| Compound | Symmetry | Case | Functional | Remark | Volume [Å³ per atom] | experiment |
|---|---|---|---|---|---|---|
| ScMgGe2 | Amm2, No. 38 | - | PET-OMAD-S (machine-learned potential) | - | 18.8 | - |
| RuCo | Pm-3m | - | vdW-DF-cx | - | 12.1 | - |
| AlGa2P3 | P3m1, No. 156 | - | GGA-PBEsol | - | 20.3 | - |
| Rh2Ru3Gd2B4 | Pbam, No. 55 | - | PBE+U | - | 13.0 | - |
| Ti2Ta2CN3 | Cm, No. 8 | - | GGA-PBEsol | - | 11.8 | - |
| BaCaHf2O6 | Amm2 | - | MACE-MPA-0 (machine-learned potential) | - | 14.4 | - |
| Ge8SSe7 | Pm | - | rev-vdW-DF2 | - | 23.1 | - |
| tetragonal TiSrO3 | I4/mcm, No. 140 | - | rigid-ion Morse (force field) | doubtful | 12.1 | volume 11.84 Å³/atom (diffraction) |
| InF | Pm-3m, No. 221 | - | WC | - | 17.3 | - |
| SeCl4 | P212121 | - | PET-OMAD-S+D3(BJ) (machine-learned potential) | - | 24.1 | SeCl4 (C2/c): volume 27.18 Å³/atom (diffraction) |
| CsCl-type FeCo | - | - | SCAN | - | 11.4 | volume 11.66 Å³/atom (diffraction) |
| NiCoFe6 | Amm2, No. 38 | (001) in-plane biaxial strain of -0.5% | GGA-PBEsol | - | 10.9 | - |
| Zn3HgSe4 | P3m1, No. 156 | - | PBE+D3 | - | 24.4 | - |
| Ge3Sn | Cm, No. 8 | - | PET-MAD-S 1.6 (machine-learned potential) | - | 26.0 | - |
| SnMgLi2 | P63/mmc, No. 194 | - | PET-MAD-S 1.6 (machine-learned potential) | - | 21.6 | - |
| WPtS4 | P2/m | - | DFT-LDA | - | 17.4 | - |
| SnSe2 | P42/mnm | - | SCAN | - | 27.8 | SnSe2 (P-3m1): volume 25.73 Å³/atom (diffraction) |
| Ca2TiSnO6 | P4/mmm | - | MACE-MPA-0 (machine-learned potential) | - | 12.6 | - |
| HfCoCsF7 | Cmcm, No. 63 | - | PBE+U | - | 15.5 | - |
| SnGe6C | P3m1, No. 156 | +1% [0001] uniaxial strain | r²SCAN | - | 21.3 | - |
| KGeAsCl2 | P-6m2, No. 187 | at 1.5 GPa | GGA-PBE | - | 28.7 | - |
| TaWC2 | R-3m, No. 166 | - | DFT-LDA | - | 10.5 | - |
| Nb2Si3C5 | R3m, No. 160 | - | PET-OMat-S (machine-learned potential) | - | 12.0 | - |
| InLi2Sb | P4/mmm, No. 123 | - | PET-OMat-S (machine-learned potential) | - | 20.5 | - |